Computed values

At the PET-OMAD-S (machine-learned potential) level, Ba3Al2Si2 in Immm, no. 71 (biaxially strained by +2% in the (010) plane) shows an E(ε) − E(0) of 5.346 meV per atom and an average in-plane stress (σxx + σyy)/2 (tensile > 0) of 1.379 GPa.

According to rev-vdW-DF2, MoTiSe3Te in P2_1/m, no. 11 has an a of 6.210 Å, a length of lattice vector b of 3.443 Å, a cell parameter along the c axis of 12.49 Å, a calculated density of 6.323 g/cm^3, a mean distance to the closest neighbouring atom of 2.583 Å and a β (conventional cell) of 90.18 degrees.

In the lab, unstrained BaTiO3 (P63/mmc) shows a volume of 13.21 Å³/atom (296 K, diffraction). At the GGA-PBE level, hexagonal BaTiO3 in P63/mmc (-2% uniaxial strain along [1-100]) shows a mean atomic volume of 13.3 Å³ per atom.

According to GGA-PBE, HfWO4 in Pc, no. 7 has a heat of formation of -2.52 eV per atom.

At the GGA-PBEsol level, Sc4Al3N7 in R-3m (+2% biaxial strain in the (0001) plane) shows a hole effective mass (harmonic mean over directions) of 0.436 m0, an E(ε) − E(0) of 12.84 meV per atom and an average in-plane stress (σxx + σyy)/2 (tensile > 0) of 10.21 GPa.

At the r²SCAN level, ZrTaCu2 in P4mm, no. 99 (at p = 2 GPa) shows a N(E) within ~0.4 eV of EF of 0.818 states/eV per atom.

According to DFT-LDA, CdI2-type HfSe2 (biaxially strained by +1% in the (0001) plane) (remark: without LO-TO splitting) has a maximum zone-center phonon frequency (no LO-TO splitting) of 215 cm-1.

At the revTPSS level, Ga2Al3P4As in R3m, no. 160 (fixed In2Al3P4As cell) shows a hole effective mass (harmonic mean over directions) of 0.283 m0.

According to MACE-MPA-0 (machine-learned potential), a freestanding sheet of NbTe2 has a lowest q = 0 optical phonon frequency ν_opt (minus sign if imaginary) of 101.5 cm-1.

At the DFT-LDA level, B4PAsSb2 in Pm, no. 6 shows a calculated energy band gap of 0.57 eV.

At the GGA-PBEsol level, Na4BaS2Br2 in P4/mmm, no. 123 (remark: doubtful: the cell is unstable against strain in DFT) shows a bulk modulus B0 of 22 GPa.

At the GGA-PBEsol level, ordered GaSe0.25S0.75 in Pm, no. 6 (remark: doubtful) shows an effective mass of electrons of 0.37 m0.